When CdAl3SnAs5 (C222) is calculated with r2SCAN+rVV10, the ΔH_f is -0.39 eV/atom.

Measurements on SnO (P4/nmm) find a formation enthalpy of -285.8 kJ/mol (298 K, Barin thermochemical tables). We ran r2SCAN on alpha-tin(II) oxide (P4/nmm) and found that its ΔH_f is -1.36 eV/atom.

We ran HSE06 on MgPH (Pnma) and found that its ΔH_f is -0.41 eV/atom.

We ran r2SCAN on Ge2NbN4 (P6_3/mmc) and found that its ΔH_f is -0.47 eV/atom.